compound & space group & case & experiment & theory & result \\
\hline
Sc2TaMn2 & Cmmm & - & - & PBEsol+DMFT & largest persistent d-electron local moment in the paramagnet 0.772 Bohr magnetons; largest unscreened (instantaneous) d-shell local moment 2.120 Bohr magnetons; mass enhancement m*/m 1.628 \\
LaAgSeTe & R3̄m & - & - & r2SCAN & mh* (harmonic average over directions) 0.675 m_e \\
SnTiSe₄ & C2/m & - & - & rev-vdW-DF2 & density of electronic states g(E) within roughly 0.2 eV on either side of the Fermi level 0.365 states/eV per atom \\
ScOI & C2/m & biaxially strained by -1% in the (100) plane & ScOI (C2/m): a = 19.333, b = 3.861, c = 7.224 Å (on the paper's own axes) & HSE06+D3 & lattice constant a 19.82 Å; b 3.814 Å; unit-cell edge length c 7.125 Å; theoretical density 4.644 g/cm^3; average nearest-neighbor distance 2.397 Å; shortest I–neighbor distance in the first coordination shell 2.885 Å \\